Simulation summary

formula, space group, case, measured, theory, remark, result
Ga2Mg6Pt, P-62m, -, -, GGA-PBEsol, -, compression modulus 53 GPa
CuNiSr2, R3m, -, -, LDA, doubtful: it includes the strain energy of another functional's geometry, ΔH_f 0.0 eV per atom
FLaTe, P-6m2, -, -, r²SCAN, -, ρ 6.495 g/cm^3; average distance from each atom to its closest neighbor 2.780 angstrom; lattice constant a 4.304 angstrom; lattice constant c 4.551 angstrom; shortest La nearest-neighbor distance 2.485 angstrom
Al3As3GaP, Pmm2, -, -, HSE, -, calculated smallest direct gap 2.087 eV
Ag2LaSi2Sr, P-3m1, -, -, GGA-PBEsol, -, "(ρλ)_ab 17.79 10⁻¹⁶ Ω m²; ρ × λ parallel to the c axis 180.2 10⁻¹⁶ Ω m²; Voigt-Reuss-Hill Poisson ratio ν_VRH 0.290; speed of sound (longitudinal, polycrystalline) 4.340 km s⁻¹; aggregate shear-wave velocity V_S 2.360 km s⁻¹; Θ_D (elastic) 273.6 K"
GaInN2, R-3m, under 3 GPa pressure, "In0.5Ga0.5N (alloy, wurtzite, P63mc): band gap = 1.75 eV (film, 295 K, optical absorption)", LAK, -, calculated E_gap 1.5 eV
BiMg2O6Y, R3, -, -, PBEsol+U, -, calculated smallest direct gap 1.978 eV
CSi6Sn, P-42m, -, -, MS2, -, calculated E_gap 0.0 eV
As8Cd3Zn, P-3m1, -, -, GGA-PBEsol, -, "C33 78.42 GPa; C44 22.86 GPa; largest normal-mode wavenumber at the simulation cell's Brillouin-zone center 200.6 1/cm; E_mix (ref. CdAs2 and ZnAs2, both P-3m1) 9.604 meV atom⁻¹; Voigt-Reuss-Hill Poisson ratio ν_VRH 0.331; speed of sound (longitudinal, polycrystalline) 3.533 km s⁻¹"
AgAlZr, P-6m2, -, -, LDA, -, mean atomic volume 18 Å³ per atom
Ag2Br2Cl2Hg, C2, -, -, r²SCAN, -, mean atomic volume 30 Å³ per atom
CsO4Rb2Tc, I-4, -, -, r²SCAN, -, average electron effective mass 1.62 m_0